r2SCAN+rVV10 run on Y2Se in P-3m1 finished: calculated band gap = 0.0 eV
r²SCAN run on lanthanum niobate (LaNbO₄) in #36 finished: calculated band gap = 3.4 eV; vs experimental value: LaNbO4 (C2/c): optical gap 4.35 eV (from a fit that allows for excitons, at an unstated temperature, by diffuse reflectance, on a powder)
r2SCAN+rVV10 run on AuBiBr₆ in #2 finished: calculated band gap = 1.4 eV
r²SCAN run on Ru₄NbHf₅ in #123 finished: calculated band gap = 0.0 eV
HSE06 run on Cu3In2GaSe6 in C2 finished: calculated band gap = 0.9 eV
r²SCAN run on Sn₄CuBa in #63 finished: calculated band gap = 0.0 eV
HSE06 run on Co₅CuSe₈ in #216 finished: calculated band gap = 0.0 eV
HSE06 run on PuCrGa₂O₈ in #65 finished: calculated band gap = 1.7 eV
r²SCAN run on ZrTi4 in I4/m finished: calculated band gap = 0.0 eV
HSE06 run on Np₂BiTl₃O₉ in #164 finished: calculated band gap = 2.6 eV
HSE06 run on Tl3O(OH) in C2/m finished: calculated band gap = 1.2 eV
HSE06 run on NbSr₆O₈ in #225 finished: calculated band gap = 1.3 eV